Computed values

r2SCAN predicts that VSbO<sub>5</sub> [C2/c, No. 15] (temp. 300 K) has a lattice thermal conductivity (a) of 4.8 W/(m K), a lattice thermal conductivity (b) of 3.8 W/(m K) and a lattice thermal conductivity (c) of 6.3 W/(m K).

r2SCAN gives α-BaB<sub>2</sub>O<sub>4</sub> (temp. 300 K) a lattice thermal conductivity (a) of 1.7 W/(m K), a lattice thermal conductivity (b) of 1.7 W/(m K) and a lattice thermal conductivity (c) of 1.6 W/(m K). As measured, BaB2O4 (R-3c) has a thermal conductivity of 1.65 W/(m K) (single crystal, along c, 300 K, steady-state axial heat flow).